DFT results

Calculations on tetragonal SnSiGe2 (space group #115) (uniaxial [001] strain of +1.2%) with PBE (remark: without LO-TO splitting) yield a top zone-centre optical mode of 352 cm⁻¹.

Calculations on monoclinic Fe3NiP4 (space group #6) with PW91 yield a theoretical electronic band gap of 0.00 eV.

With PBE, we obtain for Fe3Sn (space group Fm-3m) a lowest optical-branch frequency at the BZ center (negative for an imaginary mode) of 167.3 cm⁻¹.

Calculations on monoclinic FeMoPPb (space group #6) with PET-OMat-S (machine-learned potential) yield a bulk elastic modulus of 90 GPa.

In experiments on unstrained NiSi (Pnma), the volume is 12.10 Å³/atom (diffraction). Calculations on MnP-type nickel monosilicide (space group #62) ((001) in-plane biaxial strain of -1%) with PBEsol yield a mean atomic volume of 11.7 Å³ per atom.

With r2SCAN, we obtain for hexagonal tantalum phosphide (space group #189) a density of states N(E) averaged over approximately EF ± 0.2 eV of 0.324 states/eV per atom.

With PBE, we obtain for SrCaZr2O6 (space group P4/mmm) a theoretical electronic band gap of 3.30 eV.

Calculations on C15 HfNi2 with PBEsol (remark: without LO-TO splitting) yield a top zone-centre optical mode of 360 cm⁻¹.

Calculations on HfSiCSn (space group P3m1) with PBE (remark: doubtful: the cell's symmetry or starting geometry may have kept it from a lower structure) yield a density of states N(E) averaged over approximately EF ± 0.2 eV of 0.567 states/eV per atom.

Experimentally, PtGe (Pnma) has a volume of 16.14 Å³/atom (diffraction). Calculations on cubic platinum monogermanide (space group #198) with PBEsol yield a mean atomic volume of 16.1 Å³ per atom.

With PBE+D3(BJ), we obtain for rhombohedral GaSb3STe5 (space group #160) an E_form of -0.15 eV atom⁻¹.

With PBE, we obtain for tetragonal Sr3ZrTi2O9 (space group #123) ((001) in-plane biaxial strain of +0.8%) a lattice parameter a of 4.068 Å, a c lattice constant of 11.96 Å, a calculated density of 4.982 g/cc, a mean distance to the closest neighbouring atom of 2.148 Å, a shortest O nearest-neighbour distance of 1.919 Å and a longest O–neighbour distance in the first coordination sphere of 2.118 Å.

With MACE-MPA-0 (machine-learned potential), we obtain for trigonal Ga2AlBN4 (space group #156) (under 8 GPa) a mean atomic volume of 9.6 Å³ per atom.

With r2SCAN, we obtain for orthorhombic HfZrTi2Se8 (space group #25) a largest on-site spin moment of 0.530 μB.

As measured, unstrained YTaO4 (phase not stated) has a density of 7.5 g/cm³ (Nb-activated phosphor). Calculations on tetragonal yttrium tantalate (space group #119) ((001) in-plane biaxial strain of +1.6%) with r2SCAN yield a lattice parameter a of 4.058 Å, a c lattice constant of 10.89 Å, a calculated density of 6.184 g/cc, a mean distance to the closest neighbouring atom of 2.022 Å, a shortest Y nearest-neighbour distance of 2.168 Å and a longest Y–neighbour distance in the first coordination sphere of 2.168 Å.

Calculations on Pt2SiGe (space group Pmc21) with PBEsol yield an E_form of -0.58 eV atom⁻¹.